Computed values

At the SevenNet-l3i5+D3(BJ) (machine-learned potential) level, 3R-WS2 (R3m) (+1% uniaxial strain along [1-100]) shows a volume of 17 Å³/atom. Experiment gives unstrained WS2 (R3m) a volume of 17.74 Å³/atom (diffraction). At the G0W0+BSE level, Na₂H₄GaO₄Cl (P4/nmm, tetragonal) shows a binding energy of the lowest direct exciton of 1.273 eV and a refractive index at 589 nm with excitons of 1.598. At the DFT (PBEsol) level, Cd₂SnGeP₂Bi₂ (C2, monoclinic) shows a lowest optical phonon at the zone centre (negative if imaginary) of 29.71 cm⁻¹. At the HSE06 hybrid DFT level, La3Ga (P4/mmm) (remark: doubtful: it relaxed to a cell whose proportions differ from the given one's by over 8%) shows a lowest optical phonon at the zone centre (negative if imaginary) of 53.61 cm⁻¹. At the DFT-LDA level, NbNO2F6 (C2/m) (at 1 GPa) shows a theoretical band gap of 3.8 eV. According to HISS, CrCo₄Ga₃ (P4/mmm, tetragonal) (at 12 GPa) has a theoretical band gap of 0.0 eV. At the PET-OMat-S (machine-learned potential) level, MnCoCl₃I (P1, triclinic) (remark: not the ground state; without LO-TO splitting) shows a highest zone-center phonon of 284 cm-1. According to SCAN, Ta3B4 (Immm) (+1.2% biaxial strain in the (001) plane) has a density of states within about 0.2 eV of the Fermi level of 0.265 states/eV per atom. According to rVV10, TiFe₂Ga (P4/mmm, tetragonal) has a density of states within about 0.2 eV of the Fermi level of 0.930 states/eV per atom, a mean Fermi velocity of 2.091 10⁵ m/s, a spin polarisation near the Fermi level of -64.14 %, a shear modulus (Hill average) of 88.56 GPa, a Young's modulus (Hill average) of 228.4 GPa and an elastic constant C11 of 302.5 GPa. According to TASK, cubic double perovskite Sr₂AlTaO₆ (+2% uniaxial strain along [110], other dimensions held) has an onset of strong absorption (10 per μm) of 5.401 eV, a reflectance at 589 nm of 10.40 %, a refractive index at 589 nm of 1.952, an extinction coefficient at 589 nm of 0.000, a refractive index at 193 nm of 1.819 and an extinction coefficient at 193 nm of 1.375. According to WC, LaAgO (P4/nmm, tetragonal) has a volume of 20 Å³/atom. According to PET-OMat-S (machine-learned potential), TaMnNiRh (I4̄m2, tetragonal) (+0.75% uniaxial strain along [001]) has a volume of 14 Å³/atom. At the OFR2 level, ordered Sn₀.₅Si₀.₅O₂ (P4₁22, tetragonal) shows a volume of 22 Å³/atom. According to PET-OMat-S (machine-learned potential), MnPt₃Ni₁₂ (P4/mmm, tetragonal) has a formation energy of -0.1 eV/atom. According to vdW-DF3-opt2, Y3Sc3RhPbSi (P-6) (-2.4% biaxial strain in the (0001) plane) (remark: doubtful: the average over energy may be far from the value at the Fermi level itself, and can even change the other way) has a density of states within about 0.2 eV of the Fermi level of 1.045 states/eV per atom. At the HSE06 hybrid DFT level, Li₂Ba₂PBi (P6̄m2, hexagonal) shows a theoretical smallest direct gap of 1.175 eV and a hole mass (harmonic mean over directions) of 0.266 m_e.